| Crystal | Symmetry | System | Theory | Remark | Result | measured |
|---|---|---|---|---|---|---|
| ZrNb7 | P2/m, no. 10 | (100) plane strained biaxially by -1.5% | DFT-PBEsol | - | volume 17.8 A^3/atom | - |
| Sc3GaN4 | R-3m | - | DFT-PBEsol | - | elastic stiffness coefficient c33 433.3 GPa; elastic stiffness coefficient c44 108.4 GPa | - |
| tetradymite-type Sb2SeTe2 | R-3m, no. 166 | (0001) plane strained biaxially by -2% | PBE+D3(BJ) | without LO-TO splitting | ω_max(Γ) 187 cm-1 | unstrained Sb2SeTe2 (rhombohedral tetradymite-type, R-3m): highest zone-centre phonon = 168 cm⁻¹ (300 K, polarised micro-Raman) |
| RuTaO4 | P2_1/c, no. 14 | - | LAK | - | maximum spin magnetic moment on a single atom 0.828 Bohr magnetons | - |
| B2 NiMn | Pm-3m, no. 221 | - | rSCAN | - | net spin moment 2.33 Bohr magnetons per atom | - |
| Al2Ga2PAs3 | Pm, no. 6 | - | DFT-PBEsol | - | unit cell dimension a 5.616 Å; lattice constant b 3.971 Å; cell parameter along the c axis 7.946 Å; density 4.209 g/cm3; ⟨d_NN⟩ 2.411 Å; β angle of the conventional unit cell 90.03 degrees | - |
| Mg8S4Se3Te | P3m1, no. 156 | (0001) plane strained biaxially by +2.25% | HSE06@PBE | - | theoretical minimum vertical band gap 2.131 eV | - |
| HfC | P63/mmc | on the lattice of HfN | DFT-PBEsol | doubtful | average electron speed at the Fermi level 4.681 10⁵ m/s | - |
| BaCoAgIn2 | I4mm | - | SevenNet-0 (machine-learned potential) | - | isotropic shear modulus μ (Hill approximation) 13.63 GPa; isotropic Young's modulus in the Voigt–Reuss–Hill (VRH) scheme 37.21 GPa; elastic stiffness coefficient c11 68.61 GPa; elastic stiffness coefficient c12 20.81 GPa; elastic stiffness coefficient c13 44.61 GPa; elastic stiffness coefficient c33 64.93 GPa | - |
| Ba2FeNbO6 | Amm2, no. 38 | AFM, alternating (001) planes | DFT-PBE | - | theoretical energy gap 0.39 eV | - |
| PbTiCl6 | R3, no. 146 | - | PBE+D3(BJ) | doubtful | CBM effective mass 5.77 m0 | - |
| cubic perovskite YAlO3 | - | - | MACE-MPA-0+D3(BJ) (machine-learned potential) | - | E_f -3.46 eV/atom | YAlO3 (perovskite, Pnma): formation enthalpy = -1813.4 kJ/mol (298 K) |
| GaAlSbAs | R3m, no. 160 | - | DFT (LDA) | - | E_f -0.28 eV/atom | - |
| SnSi4C5 | P3m1 | +1.6% biaxial strain in the (0001) plane | PET-OMAD-S (machine-learned potential) | - | strain energy 8.282 meV/atom; average in-plane normal stress (+ tensile, − compressive) 7.165 GPa | - |
| TaMoS2Se2 | - | nanosheet, under an in-plane biaxial strain of +1% | DFT-PBE | - | workfunction 5.63 eV | - |
| Au2CuInBi | P3m1, no. 156 | - | PET-OMAD-S (machine-learned potential) | - | elastic stiffness coefficient c44 11.04 GPa; isotropic Poisson ratio (VRH) 0.446; polycrystalline P-wave velocity 2.836 km s⁻¹; polycrystalline transverse sound velocity 0.887 km s⁻¹; Θ_D (elastic) 110.0 K | - |
| MnPt2Ni9 | P-3m1, no. 164 | - | DFT-r2SCAN | - | net spin moment 0.94 Bohr magnetons per atom | - |
| B20 FeSi | - | uniaxial [111] strain of -0.8% | SevenNet-0 (machine-learned potential) | without LO-TO splitting | ω_max(Γ) 404 cm-1 | unstrained FeSi (cubic B20, P213): highest zone-centre phonon = 436 cm⁻¹ (Raman scattering) |
| L12 ScPd3 | - | - | DFT-PBE | - | elastic stiffness coefficient c44 84.15 GPa; isotropic Poisson ratio (VRH) 0.314; polycrystalline P-wave velocity 4.957 km s⁻¹; polycrystalline transverse sound velocity 2.580 km s⁻¹; Θ_D (elastic) 340.1 K | - |
| Re2SeS3 | - | nanosheet | DFT (LDA) | - | E_f -0.45 eV/atom | - |
| CoZnO2 | Cm, no. 8 | (001) plane strained biaxially by -0.75% | DFT-PBEsol | - | volume 11.3 A^3/atom | - |
| PtAgCu4 | Pm, no. 6 | lattice fixed to that of NiAgCu4 | DFT (LDA) | - | density of states N(E) averaged over approximately E_F ± 0.2 eV 0.301 states/eV per atom | - |
| CsKBr2 | P-3m1, no. 164 | (0001) plane strained biaxially by +1.5% | GW (G0W0@PBE) | - | theoretical energy gap 6.66 eV | - |
| RuFe | Cm, no. 8 | (001) plane strained biaxially by -0.5% | DFT-PBEsol | doubtful | unit cell dimension a 8.407 Å; lattice constant b 2.561 Å; cell parameter along the c axis 7.174 Å; density 11.16 g/cm3; ⟨d_NN⟩ 2.498 Å; shortest Fe nearest-neighbour distance 2.483 Å | - |